Calculations on Ba2TiZrO6 (Fm-3m) with DFT-PBE yield an average volume per atom of 14.0 Å³/atom.

Calculations on Nb3Si4C5Ge2 (Cm) with MACE-MPA-0 (machine-learned potential) yield an average volume per atom of 12.7 Å³/atom.

With MACE-MPA-0 (machine-learned potential), we obtain for N2NbTa (C2) an average volume per atom of 10.9 Å³/atom.

Calculations on Ga2Al3PSb4 (R3m) (+2% biaxial strain in the (0001) plane) with DFT (LDA) yield an average volume per atom of 27.5 Å³/atom.

Calculations on AlIn2GaAs4 (P-42m) with SevenNet-l3i5 (machine-learned potential) yield an average volume per atom of 26.6 Å³/atom.

As measured, unstrained SnSe (Fm-3m) has a volume of 27.27 Å³/atom (diffraction). Calculations on beta-SnSe (Cmcm) (-2% biaxial strain in the (010) plane) with DFT (LDA) yield an average volume per atom of 24.6 Å³/atom.

With PET-MAD-S 1.6 (machine-learned potential), we obtain for Au4BeS6 (R-3m) an average volume per atom of 23.6 Å³/atom.

Measurements on unstrained Ba2LaNbO6 (C2/m) find a volume of 15.61 Å³/atom (300 K, diffraction). Calculations on Ba2LaNbO6 (C2/m) ((010)-plane biaxial strain: -1.5%) with DFT-PBEsol yield an average volume per atom of 15.5 Å³/atom.

With r2SCAN+D3(BJ), we obtain for B4N3Sb (P-6m2) an average volume per atom of 12.7 Å³/atom.

With DFT-PBEsol, we obtain for ScBiRu2O6 (P4/mmm) an average volume per atom of 11.7 Å³/atom.

Calculations on Mn2MoO7Sn (Cm) ((001)-plane biaxial strain: +1%) with DFT (LDA) yield an average volume per atom of 13.5 Å³/atom.

Calculations on InN3ScY (Imm2) with DFT (LDA) yield an average volume per atom of 12.5 Å³/atom.

Calculations on NiSn2Zn (P-3m1) with DFT-PBEsol yield an average volume per atom of 18.7 Å³/atom.

Experiment gives FK (Fm-3m) a volume of 19.11 Å³/atom (diffraction). Calculations on rock salt FK with DFT-PBEsol yield an average volume per atom of 18.6 Å³/atom.

With DFT-PBE, we obtain for C5PbSi4 (I-4m2) an average volume per atom of 11.9 Å³/atom.

With vdW-DF2, we obtain for Cd5S3Se2 (R3m) an average volume per atom of 29.0 Å³/atom.